Within a fit to the RPA's screening (on r2SCAN's bands), orthorhombic BaBr4Pb in Pmn2_1 is found to have a screening wavenumber of 1.20 Å⁻¹.
UNCl in R-3m was studied in r2SCAN+rVV10, where its E_form equals -2.0 eV atom⁻¹.
Within r2SCAN+rVV10, scheelite-type potassium perruthenate is found to have a maximum local moment m_max of 0.36 μB and a μ0M of 0.00 T. Experiment gives it an ordered moment of 0.57 μB (for Ru, estimated from a single weak magnetic reflection, at 3.5 K, by neutron diffraction, on a powder).
Within DFT-r2SCAN, FeSeS in Pca21 is found to have a volume per atom of 15 Å3/atom.
tetragonal CrNaTe in P4/nmm was studied in DFT-r2SCAN, where its maximum local moment m_max equals 3.94 μB, its μ0M equals 0.00 T and its energetic preference for ferromagnetism over the lowest-lying alternative ordering equals -394 meV per magnetic atom.
Within DFT-r2SCAN, orthorhombic Ba2H5Ni in Pmn2_1 is found to have a mass density of 4.58 g/cc, an energy relative to the most stable decomposition products of 0 meV/atom and a cohesive energy of 3.08 eV atom⁻¹.
elpasolite AlF6NaRb2 in Fm-3m was studied in DFT-r2SCAN, where its E_form equals -3.5 eV atom⁻¹.
Within DFT-r2SCAN, cubic Al3B6Ni20 in Fm-3m is found to have a mass density of 7.84 g/cc, an energy relative to the most stable decomposition products of -18 meV/atom, a cohesive energy of 5.26 eV atom⁻¹ and a density of states at the Fermi level of 0.44 per eV per atom.
MnNbO4 in I41md (transition: Curie) was studied in PBE force theorem, where its paramagnetic Curie temperature θp (force theorem) equals -78 K. Experimentally, MnNbO4 (rutile, P42/mnm) has a Curie-Weiss temperature of -60 K (fit 78 to 295 K, magnetic susceptibility).
rhombohedral CrFe3O6 in R32 (transition: Néel) was studied in r2SCAN+U fit to orders, Monte Carlo, where its T_N (fit to magnetic configurations) equals 526 K.
Within DFT-r2SCAN, rhombohedral BaK4S3 in R-3m is found to have a total magnetic moment per atom of 0.0 μB/atom.
Within DFT-r2SCAN, monoclinic Cl2EuN2Sr3 in Cm is found to have an E_form of -1.7 eV atom⁻¹.
Within DFT-PBE, Cr6SiS in Pm-3 is found to have a volume per atom of 11 Å3/atom.
RbCoO2 in C2/c was studied in r2SCAN+U, where its maximum local moment m_max equals 2.70 μB, its μ0M equals 0.00 T and its energetic preference for ferromagnetism over the lowest-lying alternative ordering equals -201 meV per magnetic atom.
hexagonal Cd3ISbSe3Te in P6_3mc was studied in r2SCAN+D4, where its calculated band-gap energy equals 2.2 eV.
orthorhombic Ca13Ni2Zn4 in Immm was studied in DFT-r2SCAN, where its E_form equals -0.1 eV atom⁻¹.